Simulation summary

Task: estimate the DFT-r2SCAN result for a neutral zinc monovacancy in beta-BaZn2As2 (supercell size: 25 atoms) (remark: doubtful).
Answer: DOS near EF (about ±0.4 eV) 0.285 states/eV per atom

Task: estimate the PET-OMat-S (machine-learned potential) result for SiC (carborundum) (space group P3m1).
Answer: volume 10.9 Å3/atom
In experiments on SiC (24-layer polytype, R3m), the volume is 10.37 Å³/atom (diffraction).